First-principles data

Task: estimate the MS-B86bl result for CdHg₂S₃ (100) (Imm2, #44) (10.4 Å film).
Answer: ionisation energy 5.6 eV

Q: What does rev-vdW-DF2 give for an atomically thin sheet of SnPS₃ (R3̄, #148) (1 layer)?
A: The ionisation energy is 6.0 eV.

Task: estimate the GAM result for the (11-20) surface of CdS (R3m) (10.3 Å film).
Answer: ionisation energy 6.1 eV
As measured, CdS (P63mc) has an ionisation energy of 7.26 eV (photoemission).

Q: What does LDA give for AlN (110) (P4₂/mnm, #136) (13.1 Å film)?
A: The ionisation energy is 5.9 eV.
In the lab, AlN (P63mc) shows an ionisation energy of 9.5 eV (air-exposed epitaxial film, unchanged after sputter and anneal, synchrotron ARUPS).